zinc-blende InP [F-43m]
functional: r2SCAN meta-GGA
volume: 25.7 Å³ per atom
experimental value: volume = 25.03 Å³/atom (diffraction)

BaCaHf₂O₆ [No. 25]
functional: DFT (PBEsol)
volume: 14.0 Å³ per atom

Al₃O₄ [No. 74]
functional: MACE-MPA-0 (machine-learned potential)
remark: doubtful: it relaxed to a cell whose proportions differ from the given one's by over 8%
volume: 9.6 Å³ per atom

MgNi2O3 [P-3m1], -2% biaxial strain in the (0001) plane
functional: rigid-ion Morse (force field)
volume: 9.0 Å³ per atom

CdZrN₂ [No. 166]
functional: vdW-DF-cx
volume: 12.7 Å³ per atom

HfTiSe₂Te₂ [No. 156]
functional: r2SCAN+rVV10
volume: 26.6 Å³ per atom

Sr₂V₆O₁₃ [No. 8]
functional: PBE+U
volume: 12.6 Å³ per atom

Ba₂NdSbO₆ [No. 148], -3.6% axial strain in the [0001] direction
functional: DFT (PBEsol)
remark: doubtful: the cell may not be fully relaxed
volume: 15.3 Å³ per atom
experimental value: unstrained Ba2NdSbO6 (Fm-3m): volume = 15.59 Å³/atom (diffraction)

titanium (Ti) [No. 225]
functional: RPBE
volume: 17.9 Å³ per atom
experimental value: Ti (P63/mmc): volume = 17.66 Å³/atom (diffraction)

NiAl₆ [No. 139]
functional: DFT (PBEsol)
volume: 14.9 Å³ per atom

ordered Mg₀.₂₅Zn₀.₇₅O [No. 156], +1.5% axial strain in the [0001] direction
functional: rigid-ion Morse (force field)
volume: 11.8 Å³ per atom

ordered Mg₀.₅Zn₀.₅O [No. 115], under biaxial strain of +1% in the (001) plane
functional: rigid-ion Morse (force field)
volume: 11.9 Å³ per atom

CrVO₂S₂ [No. 65]
functional: MACE-MPA-0 (machine-learned potential)
volume: 14.4 Å³ per atom

zabuyelite (lithium carbonate), under biaxial strain of -1.5% in the (100) plane
functional: PET-OMat-S (machine-learned potential)
volume: 9.9 Å³ per atom
experimental value: unstrained Li2CO3 (C2/c): volume = 9.73 Å³/atom (diffraction)

SnSiC2 [P3m1], -2.25% biaxial strain in the (0001) plane
functional: RPBE+D3
volume: 12.8 Å³ per atom

Ag₂ZnMnF₇ [No. 74]
functional: PBE+U
volume: 14.2 Å³ per atom

GaB₂N₂As [No. 156]
functional: PET-OMat-S (machine-learned potential)
volume: 10.6 Å³ per atom

SrZrO₂S [No. 123]
functional: MACE-MPA-0 (machine-learned potential)
volume: 18.1 Å³ per atom

Fe₃AlB [No. 221]
functional: PET-OMat-S (machine-learned potential)
volume: 11.0 Å³ per atom

SrSnTi₂O₆ [No. 123], under 2 GPa
functional: DFT (PBEsol)
volume: 11.8 Å³ per atom

GeSi₃C₃Sn [No. 160]
functional: rev-vdW-DF2
volume: 14.2 Å³ per atom

Ruddlesden-Popper strontium orthotitanate [No. 139]
functional: DFT (PBEsol)
volume: 13.4 Å³ per atom
experimental value: volume = 13.58 Å³/atom (diffraction)

Zr3TiO8 [Amm2], at 8 GPa
functional: SevenNet-0 (machine-learned potential)
volume: 10.8 Å³ per atom

LiBaAs [No. 187], under biaxial strain of -1.2% in the (0001) plane
functional: DFT (PBEsol)
volume: 25.8 Å³ per atom